DFT results

3R-tungsten disulfide (at 1.5 GPa) was studied in MACE-MPA-0+D3(BJ) (machine-learned potential), where its average volume per atom equals 17.1 Å^3/atom. As measured, WS2 (R3m) at ambient pressure has a volume of 17.74 Å³/atom (diffraction).
Within r2SCAN+rVV10, cubic CrSr<sub>2</sub>GeO<sub>6</sub> (Fm-3m) (remark: doubtful: it includes the strain energy of another functional's geometry) is found to have a ΔH<sub>f</sub> of -2.64 eV/atom.
A sheet of W3S5Se was studied in r2SCAN (remark: doubtful), where its ionisation energy equals 5.66 eV.
RuIr5 (C2/m) (-3.6% uniaxial strain along [001]) was studied in MACE-MPA-0 (machine-learned potential), where its strain energy equals 39.69 meV/atom and its axial stress under uniaxial loading (tensile positive) equals -25.08 GPa.
orthorhombic Mo<sub>2</sub>WTaS<sub>8</sub> (Pmm2) (-0.8% uniaxial strain along [001]) was studied in PBE+D3(BJ), where its calculated energy band gap equals 0.00 eV.
trigonal ordered VS<sub>0.5</sub>Se<sub>1.5</sub> (P3m1) (on the lattice of Nb2SSe3) was studied in vdW-DF-C09, where its density of states N(E) averaged over approximately E<sub>F</sub> ± 0.2 eV equals 0.489 states/eV per atom, its spin polarisation of the electronic states near the Fermi level equals -57.21 % and its largest on-site spin moment equals 0.933 μB.
TiTaRu2 (P4/mmm) (at 8 GPa) was studied in MACE-MPA-0 (machine-learned potential), where its softest optical mode frequency at q = 0 (negative if unstable) equals 112.8 1/cm.
tetragonal GaPd<sub>5</sub>As (P4/mmm) (-0.5% uniaxial strain along [110]) was studied in PBEsol, where its mean ε<sub>trans</sub> equals 0.157 %.
Within revPBE+D3(BJ), zinc-blende CdSe (F-43m) (+3% uniaxial strain along [001]) is found to have an average volume per atom of 28.4 Å^3/atom. In the lab, unstrained CdSe (P63mc) shows a volume of 28.05 Å³/atom (diffraction).
Within SevenNet-l3i5 (machine-learned potential), NaCl-type tin antimonide (+0.8% biaxial strain in the (001) plane) is found to have an average volume per atom of 30.1 Å^3/atom. When unstrained SnSb (Fm-3m) is measured, the volume is 28.79 Å³/atom (diffraction).
Within PBE, trigonal AlCuAg (P3m1) is found to have an average volume per atom of 15.3 Å^3/atom.
orthorhombic CuCsCl<sub>2</sub> (Cmcm) was studied in PBEsol, where its m<sub>e</sub>* equals 0.34 m_0.